DFT results

| formula | symmetry | system | functional | remark | cell volume per atom [Å3/atom] | experiment |
|---|---|---|---|---|---|---|
| Co4PtPd2Ni3 | P4mm | at a pressure of 20 GPa | r²SCAN | - | 11.2 | - |
| Ru5Rh | C2/m | -2.4% (001) biaxial strain | SevenNet-0 (machine-learned potential) | - | 13.8 | - |
| ScIn3S6 | R32 | R32-ordered, unlike-pair fraction 38% | PET-MAD-S 1.6 (machine-learned potential) | - | 22.0 | - |
| FePd2Ni | P2/m | at a pressure of 4 GPa | PET-OMat-S (machine-learned potential) | - | 12.8 | - |
| zinc-blende SiGe | F-43m | - | r²SCAN | - | 21.3 | - |
| ZrTa3CrN5 | R3m | - | MACE-MPA-0 (machine-learned potential) | - | 10.7 | - |
| KTlBr2 | R-3m | - | SevenNet-0 (machine-learned potential) | - | 38.3 | - |
| AgAl | Cmcm | - | r²SCAN | - | 16.7 | AgAl (R-3m): volume = 17.18 Å³/atom (diffraction) |
| MgVF6 | P4/mmm | P4/mmm-ordered, unlike-pair fraction 33% | r²SCAN | - | 14.3 | - |
| Ti3NbO8 | Cmmm | - | MACE-MPA-0 (machine-learned potential) | - | 9.9 | - |
| hexagonal triuranium octoxide | - | - | GGA-PBEsol | - | 14.8 | U3O8 (C222): volume = 15.08 Å³/atom (diffraction) |
| RhSeSO8 | Cm | at a pressure of 8 GPa | rev-vdW-DF2 | - | 11.1 | - |
| HgF (mercurous fluoride) | I4/mmm | at a pressure of 1.5 GPa | PET-OMat-S+D3(BJ) (machine-learned potential) | - | 18.3 | HgF (I4/mmm) at ambient pressure: volume = 18.25 Å³/atom (diffraction) |
| Sr4Ca2SnGeS8 | C2/m | - | GGA-PBEsol | - | 24.5 | - |
| NbPd6Cu | Amm2 | - | HSE | - | 14.8 | - |
| AgCO3 | R-3c | +1% biaxial strain in the (0001) plane | GGA-PBEsol | - | 11.3 | - |
| Cs2CaSnO4 | P-1 | P-1 site ordering | SevenNet-l3i5 (machine-learned potential) | - | 18.0 | - |
| Nb4Al3Mo2 | P-3m1 | - | MS1 | - | 16.5 | - |
| LiO2Br | Cmcm | - | HSE06+D3(BJ) | - | 14.3 | - |
| CrFe2AuN | P4/mmm | - | LAK | doubtful | 13.1 | - |
| Ga5P2AsSb2 | I-4m2 | -1% biaxial strain in the (001) plane | r²SCAN | - | 23.7 | - |
| Mn2FePtNi8 | Cm | +1.6% (100) biaxial strain | PET-OMat-S (machine-learned potential) | - | 11.9 | - |
| Pt5Ti2Al7 | Cmmm | - | EAM (force field) | doubtful: it relaxed to a cell whose proportions differ from the given one's by over 8% | 15.6 | - |
| Ba2SrP2O8 | R-3m | - | PET-OMat-S+D3(BJ) (machine-learned potential) | - | 14.3 | - |